DFT results

formula; space group; case; method; remark; result; observed
TlYS2 (0001) surface; #166; -; r²SCAN+rVV10; -; surface energy γ 0.3 J/m^2; -
Ga4Sb3P; #215; -; DFT-HSE06; -; calculated band gap 0.6 eV; -
CdTe; -; -; DFT-HSE06; -; "calculated minimum vertical gap between the valence and conduction bands 1.57 eV; calculated E_g (with SOC) 1.27 eV"; band gap = 1.45 eV (298 K), band gap = 1.44 eV (β, 300 K)
Sn5S6 (001) surface; #12; -; r²SCAN+rVV10; -; electron work function 4.4 eV; -
Ta3AlC; Pm-3m; (100) surface; DFT-r2SCAN; -; surface energy γ 1.7 J/m^2; -
beta-Li2BeSiO4; -; -; diffusion Monte Carlo on cohesion (with LDA's fixed nodes, against r²SCAN); -; change in cohesive energy on going from DFT to diffusion QMC 0.01 eV atom⁻¹; -
SrLa2Y2O7; #63; -; DFT-HSE06; -; total magnetic moment per atom 0.0 Bohr magnetons per atom; -
Rb2SrCl4 (101) surface; #55; -; DFT-r2SCAN; -; surface energy γ 0.3 J/m^2; -
Ca3Mn2Ge3O12 garnet; #88; -; r²SCAN+U; -; "maximum on-site magnetic moment 3.38 Bohr magnetons; magnetisation μ_0M 0.00 T; energy gain of the FM state over the most stable alternative spin configuration -2 meV per magnetic atom"; -
MgB9N; #166; -; diffusion Monte Carlo on cohesion (with LDA's fixed nodes); -; DMC atomization energy per atom 5.91 eV atom⁻¹; -
MgIn2N2; #166; -; DFT-r2SCAN; -; atomic volume 15 Å^3/atom; -
BaBe2N2; I4/mcm; -; diffusion Monte Carlo on cohesion (with LDA's fixed nodes, against r²SCAN); -; change in cohesive energy on going from DFT to diffusion QMC -0.22 eV atom⁻¹; -
YZr3N4; #166; -; DFT-r2SCAN; -; total magnetic moment per atom 0.0 Bohr magnetons per atom; -
α-SrCN2; Pnma; -; diffusion Monte Carlo on cohesion (with LDA's fixed nodes, against r²SCAN+rVV10); -; change in cohesive energy on going from DFT to diffusion QMC -0.19 eV atom⁻¹; -
CaPd3P2; #12; -; HSE06 with spin-orbit coupling; -; E_g(HSE06) − E_g(HSE06+SOC) 0.00 eV; -
Pr4FeSn8 (001) surface; #25; -; DFT-r2SCAN; -; surface energy γ 0.9 J/m^2; -
LiLa2RuO6; #14; -; DFT-HSE06; -; calculated band gap 2.5 eV; -
Li5PS4Cl2; #38; -; DFT-HSE06; -; calculated minimum vertical gap between the valence and conduction bands 3.94 eV; -
TlSe-type TlInS2; I4/mcm; -; DFT-r2SCAN; -; atomic volume 26 Å^3/atom; TlInS2 (P63/mmc): volume = 23.63 Å³/atom (diffraction)
Li4LaP2; R-3m; -; DFT-r2SCAN; -; bulk elastic modulus 54 GPa; -
HoTa7O19; P-6c2; -; DFT-r2SCAN; 4f levels left out; calculated band gap 3.8 eV; -
chalcopyrite LiGaTe2; -; -; r²SCAN+rVV10; -; formation energy per atom -0.7 eV atom⁻¹; -
MnAl3 (112) surface; #136; -; DFT-r2SCAN; perhaps lowered by a distortion; surface energy γ 1.4 J/m^2; -
In2GeSb2; #12; -; r²SCAN+rVV10; -; atomic volume 27 Å^3/atom; -
BaZn(BO3)F; #174; -; DFT-r2SCAN; -; calculated band gap 4.2 eV; optical gap = 5.56 eV (UV cut-off)
BaSi6N8; Imm2; -; AFQMC on cohesion (against r²SCAN); -; ΔE_coh (AFQMC − DFT) 0.06 eV atom⁻¹; -
SiPN3; #4; -; DFT-HSE06; with a line 93% as strong at 903 cm⁻¹; strongest IR peak position in HSE06 1345 1/cm; -
CaPrNi2O6; P21/m; -; DFT-r2SCAN; -; "G 76 GPa; Young's modulus (Y) 200 GPa"; -
Th2Cu2Pb; #127; -; DFT-r2SCAN; -; total magnetic moment per atom 0.0 Bohr magnetons per atom; -
CaCuBi; #216; -; DFT-r2SCAN; -; formation energy per atom -0.6 eV atom⁻¹; -
Mg5SeS4; C2/m; -; DFT-HSE06; -; calculated band gap 3.4 eV; -
perovskite CaRuO3; -; -; DFT-r2SCAN; -; "maximum on-site magnetic moment 1.13 Bohr magnetons; magnetisation μ_0M 0.41 T; Fermi-level spin polarization magnitude 100 %; energy gain of the FM state over the most stable alternative spin configuration 35 meV per magnetic atom"; -